[SevenNet-l3i5 (machine-learned potential)] Hf2In2O7 (space group C2/m, no. 12) (remark: doubtful: the cell is unstable against strain in DFT): G_H = 28.73 GPa, Hill-averaged Young's modulus = 79.09 GPa, Voigt-Reuss-Hill Poisson ratio ν_VRH = 0.376, polycrystalline P-wave velocity = 4.630 km s⁻¹, transverse wave speed c_T in a polycrystalline solid = 2.061 km s⁻¹, θ_D from elastic constants = 277.1 K
[DFT (LDA)] CdCl2-type nickel(II) iodide (remark: not the ground state): largest atomic spin magnetic moment = 1.155 μ_B [measured: ordered moment 1.6 μB (for Ni, at 4.2 K)]